In experiments on Te (P3121), the highest zone-centre phonon is 141.1 cm⁻¹ (hexagonal (trigonal) tellurium, Raman). We ran PBE+D3(BJ)+SOC on t-tellurium (remark: without LO-TO splitting) and found that its highest zone-center phonon is 125 cm⁻¹. When Al3 As1 Ga3 P5 in Pmm2, orthorhombic is calculated with PBE (remark: without LO-TO splitting), the highest zone-center phonon is 440 cm⁻¹. We ran MACE-MPA-0 (machine-learned potential) on Fe4 Hg1 Pb1 in P-6m2, hexagonal (remark: without LO-TO splitting) and found that its highest zone-center phonon is 201 cm⁻¹. When Cr2 In1 in I4/mmm, tetragonal is calculated with SevenNet-l3i5 (machine-learned potential) (remark: without LO-TO splitting), the highest zone-center phonon is 249 cm⁻¹. When Se2 Sn3 Te1 in P-3m1, trigonal (+1.5% biaxial strain in the (0001) plane) is calculated with SevenNet-0 (machine-learned potential) (remark: without LO-TO splitting), the highest zone-center phonon is 159 cm⁻¹. We ran PET-MAD-S 1.6 (machine-learned potential) on a 2D sheet of titanium disulfide (remark: without LO-TO splitting) and found that its highest zone-center phonon is 402 cm⁻¹. When VCoSi in F-43m is calculated with MACE-MPA-0 (machine-learned potential) (remark: without LO-TO splitting), the highest zone-center phonon is 333 cm⁻¹. When B5 Ga1 N3 P3 in Amm2, orthorhombic is calculated with GFN1-xTB (tight binding) (remark: doubtful: it relaxed to a cell whose proportions differ from the given one's by over 8%; without LO-TO splitting), the highest zone-center phonon is 1462 cm⁻¹. When Ba1 Br1 N1 Sr1 in R3m, rhombohedral is calculated with SevenNet-l3i5 (machine-learned potential) (remark: without LO-TO splitting), the highest zone-center phonon is 325 cm⁻¹. We ran PBEsol on Ti3InN in Pm-3m (+0.75% uniaxial strain along [110]) (remark: without LO-TO splitting) and found that its highest zone-center phonon is 613 cm⁻¹. Experimentally, unstrained SiSe2 (bulk chain structure of edge-sharing tetrahedra, Ibam) has a highest zone-centre phonon of 515 cm⁻¹ (Raman). We ran PET-OMat-S+D3(BJ) (machine-learned potential) on silicon diselenide in P3121, trigonal (-0.5% biaxial strain in the (0001) plane) (remark: without LO-TO splitting) and found that its highest zone-center phonon is 432 cm⁻¹. Experiment gives Si0.5Ge0.5 (diamond-type random alloy, Fd-3m) a highest zone-centre phonon of 490 cm⁻¹ (film, 300 K, Raman scattering). When Ge1 Si1 in Amm2, orthorhombic (+2.4% biaxial strain in the (100) plane, other dimensions held) is calculated with PET-MAD-S 1.6 (machine-learned potential) (remark: without LO-TO splitting), the highest zone-center phonon is 435 cm⁻¹.